Compound & Symmetry & Functional & Remark & Result & experiment \\
\hline
trigonal copper indium selenide & P3m1 & PBEsol & doubtful & Voigt–Reuss–Hill shear modulus 17.16 GPa; Young's modulus (Voigt–Reuss–Hill average) 47.09 GPa; second-order elastic constant C$_{11}$ 87.80 GPa; second-order elastic constant C$_{12}$ 56.76 GPa; second-order elastic constant C$_{13}$ 37.74 GPa; second-order elastic constant C$_{33}$ 111.0 GPa & CuInSe2 (I-42d): shear modulus = 21.81 GPa (polycrystal, 295 K, from pulse-echo speeds of sound), Young's modulus = 58.94 GPa (polycrystal, 295 K, from pulse-echo speeds of sound) \\
monoclinic ordered Ga$_{0.875}$Al$_{0.125}$Sb$_{0.25}$P$_{0.125}$As$_{0.625}$ & Pm & PET-MAD-S 1.6 (machine-learned potential) & - & Voigt–Reuss–Hill shear modulus 38.15 GPa; Young's modulus (Voigt–Reuss–Hill average) 94.86 GPa; maximum phonon frequency at Γ (simulation cell) 349.3 1/cm; energy of mixing ΔE$_{mix}$ (reference states: Ga$_7$AlP$_3$As$_5$ and Ga$_7$AlSb$_3$As$_5$, both in space group Pm) 13.41 meV/atom & - \\
monoclinic Al$_2$Ga$_4$S$_3$Se$_3$ & Cm & PET-OMat-S+D3(BJ) (machine-learned potential) & - & Voigt–Reuss–Hill shear modulus 19.32 GPa; Young's modulus (Voigt–Reuss–Hill average) 48.26 GPa; maximum phonon frequency at Γ (simulation cell) 425.1 1/cm; Poisson's ratio (Hill) 0.249 & - \\
Hg4ZnSe5 & R3m & PET-OMAD-S (machine-learned potential) & - & Voigt–Reuss–Hill shear modulus 15.22 GPa; Young's modulus (Voigt–Reuss–Hill average) 41.58 GPa; second-order elastic constant C$_{11}$ 75.03 GPa; second-order elastic constant C$_{12}$ 39.37 GPa; second-order elastic constant C$_{13}$ 37.75 GPa; second-order elastic constant C$_{33}$ 87.38 GPa & - \\
rock-salt YSb & Fm-3m & PBE & - & Voigt–Reuss–Hill shear modulus 36.11 GPa; Young's modulus (Voigt–Reuss–Hill average) 90.32 GPa; second-order elastic constant C$_{11}$ 145.5 GPa; second-order elastic constant C$_{12}$ 17.79 GPa; second-order elastic constant C$_{44}$ 24.18 GPa; Poisson's ratio (Hill) 0.251 & - \\
Cs2SnI6 & Fm-3m & PBEsol & doubtful: the run may have ended in a false, metastable or unconverged electronic or spin state & Voigt–Reuss–Hill shear modulus 3.48 GPa; Young's modulus (Voigt–Reuss–Hill average) 9.49 GPa; second-order elastic constant C$_{11}$ 12.73 GPa; second-order elastic constant C$_{12}$ 10.98 GPa; Poisson's ratio (Hill) 0.363 & - \\
orthorhombic FePdNi intermetallic & Imm2 & MACE-MPA-0 (machine-learned potential) & - & Voigt–Reuss–Hill shear modulus 67.96 GPa; Young's modulus (Voigt–Reuss–Hill average) 180.1 GPa; Poisson's ratio (Hill) 0.325; longitudinal wave velocity of the polycrystalline aggregate 5.288 km/s; v$_t$ (polycrystal) 2.691 km/s; Debye temperature derived from elastic moduli 381.5 K & - \\
orthorhombic ordered Ga$_{1.5}$Al$_{0.5}$NP & Cmm2 & LDA & - & Voigt–Reuss–Hill shear modulus 68.01 GPa; Young's modulus (Voigt–Reuss–Hill average) 173.1 GPa; Poisson's ratio (Hill) 0.273; calculated Vickers hardness (empirical relation) 10.27 GPa; longitudinal wave velocity of the polycrystalline aggregate 6.915 km/s; v$_t$ (polycrystal) 3.866 km/s & - \\